First-principles data

| Formula | Space group | Case | measured | Theory | Remark | net magnetic moment μ [Bohr magnetons per atom] |
|---|---|---|---|---|---|---|
| Co₂Cu | #164 | - | - | GGA-PBE | - | 1.1 |
| GaNiAs | #216 | with the lattice vectors of NiSiAs | - | GGA-PBEsol | - | 0.0 |
| FePt₃ | #221 | with the lattice vectors of Co₃Fe | unstrained FePt3 (disordered fcc, Fm-3m): saturation moment per atom 1 μB (disordered by cold working, low temperature) | WC | - | 0.7 |
| Ga₂CrMn | #225 | - | - | rSCAN | - | 1.2 |
| VLaB₂ | #62 | - | - | GGA-PBE | - | 0.0 |
| MnKRb₂F₆ | #139 | - | - | r²SCAN | - | 0.4 |
| Fe₂KS₆ | #227 | under 8 GPa | - | GGA-PBE | not the ground state | 0.3 |
| NiBr₂ (nickelous bromide) | - | nanosheet, with the lattice vectors of NiCl₂ | - | HSE06 | - | 0.7 |
| FeCoCu | P3m1 | - | - | r²SCAN | - | 1.5 |
| Heusler MnCo₂Ti | #225 | - | - | r²SCAN | doubtful | 1.3 |
| Co₃Mn | #123 | - | Co0.75Mn0.25 (alloy, Fm-3m): saturation moment per atom 0.5 μB (magnetisation) | revPBE | - | 2.2 |
| L10 NiPt | P4/mmm | - | NiPt (disordered, Fm-3m): saturation moment per atom 0.25 μB (disordered, vibrating sample magnetometer) | r²SCAN | doubtful | 0.6 |
| NaMgNdHg | F-43m | +1% uniaxial strain along [001] | - | GGA-PBE | not the ground state | 1.0 |
| CrCaKF₆ | #150 | - | - | PBE+U | - | 0.3 |
| Mn3NiAs2O9 | C2 | - | - | PBE+U | - | 0.0 |
| ScNi4Ge2 | P42/mnm | - | - | GGA-PBE | - | 0.0 |
| Ge₂VBiS₅ | #156 | - | - | r2SCAN+rVV10 | - | 0.2 |
| PtNiCo₄Ru₂ | #10 | -1.5% equibiaxial strain in (010) | - | GGA-PBE | - | 0.9 |
| Zr₂CoCu₂F₁₄ | #12 | - | - | r²SCAN | - | 0.2 |
| VCrSr₂O₆ | #123 | - | - | PBEsol+U | not the ground state | 0.3 |
| Fe₃Pd | #65 | - | - | GGA-PBEsol | - | 2.1 |
| NiCdZn2O4 | Amm2 | - | - | GGA-PBE | - | 0.3 |
| Al₃Co | #166 | - | - | AM05 | - | 0.1 |
| Ni₂CaO₄ | #88 | +2.4% equibiaxial strain in (001) | - | GGA-PBEsol | - | 0.3 |
| AlNiRhRu | #216 | - | - | GGA-PBEsol | doubtful | 0.1 |
| Mn₃MgLi₂O₈ | #166 | -2.4% uniaxial deformation along [0001] | Mn3MgLi2O8 (P4332): net moment 0.643 μB/atom (roughly, at 1.8 K, by magnetisation measurements, on a polycrystal) | GGA-PBEsol | - | 0.6 |
| VTi₃O₈ | #65 | -2.4% equibiaxial strain in (100) | - | GGA-PBEsol | - | 0.1 |
| NiMnMg₆O₈ | #123 | - | - | r²SCAN | - | 0.2 |
| VFeAs₂ | #31 | - | - | GGA-PBEsol | - | 0.6 |
| Co4GeSi | Pmn21 | - | - | AM05 | - | 0.2 |
| SnRuBa₂O₆ | #123 | -0.5% equibiaxial strain in (001) | - | GGA-PBEsol | doubtful | 0.0 |
| MnFe7N2 | P4/mmm | - | - | RPBE | - | 2.1 |